Simulation summary

Q: What does SevenNet-0 (machine-learned potential) give for CuAgBrCl3 in P1 (remark: doubtful: it includes the strain energy of another functional's geometry)?
A: The mixing enthalpy with respect to Pm Ag2BrCl3 and Pm Cu2BrCl3 is -6.525 meV per atom.

Q: What does LDA give for a Ge(As) center in InNaK2As2 in #15 (site fraction 1/8) (remark: doubtful: it includes the strain energy of another functional's geometry)?
A: The substitution energy is 1.57 eV.

Task: estimate the HSE result for Hg2CdZn2Se2Te3 in #8.
Answer: mixing enthalpy with respect to Cm Cd3Hg2Se2Te3 and Cm Zn3Hg2Se2Te3 1.858 meV per atom

Q: What does r²SCAN give for CdNaRbTe2 in #66?
A: The V/N is 36.3 A^3/atom.

Q: What does HSE give for a neutral In(Zn) center in InZnF5 in #15 (supercell of 28 atoms)?
A: The calculated largest eigenvalue gap in the neighborhood of the Fermi level is 4.960 eV and the calculated HOMO-LUMO energy gap ΔEHL is 0.000 eV.

Task: estimate the LDA result for a (010) film of AlGaN2 (≈8 Å thick, Ga → B substitution at the outermost Ga sites).
Answer: calculated min. direct gap 1.131 eV

Q: What does OFR2 give for Pb3SnRh2 in #42 (remark: doubtful: it includes the strain energy of another functional's geometry)?
A: The mixing enthalpy with respect to I4/mcm RhSn2 and I4/mcm RhPb2 is 13.32 meV per atom.

Q: What does GGA-PBEsol give for ZrSSe(010) surface in #62 (7.7 Å thick film)?
A: The E_surf is 0.80 J m-2.

Task: estimate the optB88-vdW result for an In(Al) center (site 2 of 3) in Al4Ag3AuSr2 in #21 (site fraction 1/12).
Answer: DOS within ~0.4 eV of EF 0.475 states/eV per atom

Task: estimate the SOGGA result for the (10-10) surface of Sc3Zn4Si2 in P-62m (16.7 Å film) (remark: doubtful: it includes the strain energy of another functional's geometry).
Answer: E_surf 1.83 J m-2

Task: estimate the GGA-PBEsol result for a Ga(Si) center (next to 6 Co, 1 Mo and 6 Si) in Co3MoSi4 in #146 (site fraction 1/16).
Answer: substitution energy 0.73 eV

Task: estimate the HSE result for Se substituting for P in Zr5Pb3P in P63/mcm (1 in 4).
Answer: substitution energy 0.41 eV

Task: estimate the LDA result for HgCdMg2Se4 in #156.
Answer: me* 0.05 mₑ

Task: estimate the HSE result for a neutral Mo(Ta) center in RhMoNbTa in #216 (32-atom simulation cell, with respect to the elemental phases) (remark: doubtful: it includes the strain energy of another functional's geometry).
Answer: formation energy E_f 1.14 eV

Q: What does r2SCAN+D3(BJ)-ATM give for Hf3Si(110) surface in #82 (7.6 Å thick film)?
A: The E_vac − EF is 3.41 eV.

Task: estimate the TASK result for Mg2SrH6 in #162 (remark: doubtful).
Answer: direction-averaged hole mass mh (harmonic mean) 1.084 mₑ

In experiments on PtTe2 (layered 1T, P-3m1), the band gap is 0.5 eV (monolayer, scanning tunneling spectroscopy).
Task: estimate the HSE06+D3(BJ) result for a sheet of platinum ditelluride (PtTe2) in #186 (number of layers: 4).
Answer: calculated bandgap energy 0.00 eV

Task: estimate the LDA result for cubic Laves phase Co2Ti.
Answer: DOS within ~0.4 eV of EF 1.427 states/eV per atom

Experimentally, HfTiO4 (orthorhombic, Pbcn) has an optical gap of 3.42 eV (film, annealed, indirect allowed transition, XPS Hf:Ti 0.38:0.62, optical absorption).
Q: What does HSE give for hafnium titanate (HfTiO4) in #125?
A: The calculated bandgap energy is 4.63 eV.

Q: What does optB88-vdW give for Al substituting for Pt in MgPt2Zn2Ga2 in R-3m (1 in 8) (remark: doubtful: it includes the strain energy of another functional's geometry)?
A: The substitution energy is 1.96 eV.

Q: What does HSE give for a Sb(Mo) center (site 1 of 3) in SnMo3S7Te in #156 (Sb doping level: 8.33%)?
A: The DOS within ~0.4 eV of EF is 0.091 states/eV per atom.

Task: estimate the PET-OMAD-S (machine-learned potential) result for Ca substituting for Ba (18-fold site) in Ba3Ir4Ge16 in Fmmm (1 in 6).
Answer: substitution energy 0.69 eV

Q: What does rVV10 give for tin monotelluride (SnTe) in #62?
A: The DOS within ~0.4 eV of EF is 0.072 states/eV per atom.

Task: estimate the GGA-PBEsol result for TiZrGe in #189.
Answer: formation energy per atom -0.58 eV per atom